{"formula": "GaGeO2N", "sg": "C2/m", "xc": "r2SCAN", "volume [Å³/atom]": 10}
{"formula": "Cu3YS3", "sg": "#148", "xc": "r2SCAN", "volume [Å³/atom]": 17}
{"formula": "NaGeB6", "sg": "#63", "xc": "r2SCAN", "volume [Å³/atom]": 10}
{"formula": "Pd5TlTe", "sg": "P4/mmm", "xc": "r²SCAN+rVV10", "volume [Å³/atom]": 18}
{"formula": "TaB2", "sg": "#141", "xc": "r2SCAN", "volume [Å³/atom]": 9, "observed": "TaB2 (P6/mmm): volume = 8.98 Å³/atom (diffraction)"}
{"formula": "SiSe", "sg": "#36", "xc": "r²SCAN+D4", "volume [Å³/atom]": 22}
{"formula": "inverse perovskite Sr3GeO", "sg": "#62", "xc": "r²SCAN+rVV10", "volume [Å³/atom]": 25, "observed": "volume = 25.73 Å³/atom (diffraction)"}
{"formula": "Al4BeS7", "sg": "#9", "xc": "r2SCAN", "volume [Å³/atom]": 20}